PET-MAD-S 1.6 (machine-learned potential) gives Ti2Al3C4 in P63/mmc (-0.5% biaxial strain in the (11-20) plane) an average volume per atom of 10.7 Å^3/atom.
optB88-vdW predicts that BiMnS3 in C2/m, monoclinic has an average volume per atom of 22.3 Å^3/atom.
EAM (force field) predicts that ω-Zr in P6/mmm has an average volume per atom of 23.4 Å^3/atom. When Zr (Im-3m) is measured, the volume is 23.72 Å³/atom (diffraction).
r²SCAN gives ScIn2AlO6 in P-6m2, hexagonal an average volume per atom of 11.9 Å^3/atom.